DFT results

Task: estimate the PET-MAD-S 1.6 (machine-learned potential) result for rhombohedral NaHgF3 (No. 161).
Answer: VRH shear modulus G 13.23 GPa, Young's modulus (Voigt–Reuss–Hill average) 35.89 GPa, elastic stiffness constant C11 75.62 GPa, elastic stiffness constant C12 48.50 GPa, elastic stiffness constant C13 32.31 GPa and elastic stiffness constant C33 38.24 GPa

Task: estimate the rSCAN result for post-aragonite CaCO3 (8 GPa) (remark: doubtful).
Answer: electron effective mass 1.80 m_e

Task: estimate the r2SCANh result for trigonal Zn2Al2S2Se3 (No. 164).
Answer: calculated energy gap 1.38 eV

Task: estimate the PET-OMAD-S (machine-learned potential) result for orthorhombic B5PN2Sb2 (No. 44).
Answer: atomic volume 11.3 Å³/atom

Q: What does DFT (PBEsol) give for tetragonal CrAg3 (No. 139)?
A: The polycrystalline shear wave velocity is 2.156 km s⁻¹ and the θ_D^el is 284.0 K.

Task: estimate the DSH result for tetragonal FrRb2SbTe4 (No. 121).
Answer: calculated E_g (direct) 2.138 eV

Task: estimate the DFT (LDA) result for monoclinic SrGe2I6 (No. 12) ((001) in-plane biaxial strain of -1%).
Answer: calculated E_g (direct) 2.361 eV

Task: estimate the hybrid DFT (HSE06) result for CsRbCu4Cl4I2 (Pm) (remark: doubtful).
Answer: direction-averaged hole mass m_h (harmonic mean) 2.353 m_e

Task: estimate the DFT (r2SCAN) result for monoclinic Cu3AgCd2Si2O4Te4 (No. 5).
Answer: E_form -0.78 eV per atom

Q: What does DFT (PBEsol) give for tetragonal Cu5Ni4 (No. 139)?
A: The density of states within about 0.2 eV of the Fermi energy is 1.107 states/eV per atom, the spin polarization near the Fermi level is -26.24 % and the maximum spin magnetic moment on a single atom is 0.129 Bohr magnetons.

Task: estimate the PBEsol+DMFT result for MnFe2Pt2Ni5 (P4/mmm).
Answer: long-time d-shell moment in the paramagnet (maximum over sites) 3.533 Bohr magnetons and highest instantaneous on-site magnetic moment of the d electrons 3.690 Bohr magnetons

Task: estimate the PBEsol+DMFT result for tetragonal ScTi2Cr3 (No. 123) (biaxially strained by +3.6% in the (001) plane, cell otherwise fixed).
Answer: calculated energy gap 0.00 eV

Q: What does hybrid DFT (HSE06) give for orthorhombic AuTaS3 (No. 63) (16 GPa)?
A: The calculated energy gap is 0.00 eV.

Q: What does rVV10 give for triclinic C6H14N2Te10 (No. 2) (-0.8% strain applied along the [100] axis)?
A: The direction-averaged hole mass m_h (harmonic mean) is 0.780 m_e, the strain energy E_s is 0.071 meV/atom and the uniaxial stress (+ tensile, − compressive) is -0.139 GPa.

Q: What does r2SCAN+D3(BJ) give for monoclinic As2SeOBr2 (No. 6) (remark: doubtful: two programs disagree under rVV10)?
A: The direction-averaged hole mass m_h (harmonic mean) is 1.153 m_e.

Q: What does EAM (force field) give for Pd5Cu (P-62m)?
A: The elastic stiffness constant C44 is 36.31 GPa, the Hill-averaged Poisson ratio is 0.378, the aggregate compressional wave velocity V_P is 4.661 km s⁻¹, the polycrystalline shear wave velocity is 2.065 km s⁻¹ and the θ_D^el is 285.0 K.

Task: estimate the hybrid DFT (HSE06) result for trigonal Pb7Bi2 (No. 162) ((0001) in-plane biaxial strain of -1.6%) (remark: doubtful: the k-mesh, or the interpolation on it, may be too coarse).
Answer: density of states within about 0.2 eV of the Fermi energy 0.575 states/eV per atom, strain energy E_s 4.796 meV/atom and mean in-plane stress σ_∥ (positive = tensile) -1.309 GPa

Q: What does hybrid DFT (HSE06) give for BaMgAgGa (R3m)?
A: The calculated energy gap is 0.00 eV.

Task: estimate the r2SCAN+SOC result for Nb12O29 (C2/m).
Answer: calculated energy gap 0.00 eV

As measured, NiSi (Pnma) has a volume of 12.10 Å³/atom (diffraction).
Task: estimate the PET-OMat-S (machine-learned potential) result for B20 NiSi (No. 198).
Answer: atomic volume 11.4 Å³/atom

Q: What does r2SCAN+D3(BJ) give for monoclinic Al2TeS4 (No. 12)?
A: The electron effective mass is 0.43 m_e.

Q: What does rev-vdW-DF2 give for orthorhombic HfO3 (No. 63) (remark: doubtful)?
A: The direction-averaged hole mass m_h (harmonic mean) is 3.329 m_e.

Task: estimate the DFT (PBEsol) result for TiNi3 (Fm-3m) (remark: without LO-TO splitting).
Answer: highest-frequency Γ mode without LO–TO splitting 250 cm^-1

In the lab, C4H6N4O3S2 (P-1) at ambient pressure shows a volume of 10.81 Å³/atom (100 K, diffraction).
Task: estimate the rVV10 result for C4H6N4O3S2 (P-1) (at 1 GPa).
Answer: atomic volume 10.0 Å³/atom